Simulation summary

PBEsol run on Pb₂SnTiO₆ in Fm3̄m finished: directionally averaged hole effective mass (harmonic mean) = 0.526 m_e
r2SCAN+D4 run on alpha-dibismuth triselenide finished: compression modulus = 32 GPa [experiment: bulk modulus = 53 GPa (rhombohedral tetradymite, 300 K, high-pressure powder XRD)]
PBE run on Nd₆RuFe₆In₁₆ in I4/mmm finished: E_f = -0.10 eV/atom
PBE run on TiV₂NbO₈ in C2/m, +1% (010) biaxial strain finished: V/N = 10.9 Å3/atom
WC+SOC run on germanium(II) telluride in Fm3̄m, same cell size and shape as MnTe finished: average electron speed at the Fermi level = 6.950 10⁵ m/s
rev-vdW-DF2 run on ordered MoSe₀.₅Te₁.₅ in Pm, +2% (001) biaxial strain, out-of-plane dimension fixed finished: mean density of states in a window of roughly ±0.4 eV centred on EF = 0.393 states/eV per atom, energy relative to the unstrained structure = 10.14 meV atom⁻¹, half-trace of the in-plane stress tensor (compression negative) = 3.253 GPa
TPSS run on Na₅MnO₄ in Pmn2₁, moments aligned ferromagnetically finished: highest spin moment of any atom = 3.037 μ_B
PET-MAD-S 1.6 (machine-learned potential) run on Sc3InN4 in Pmmm finished: E_f = -1.64 eV/atom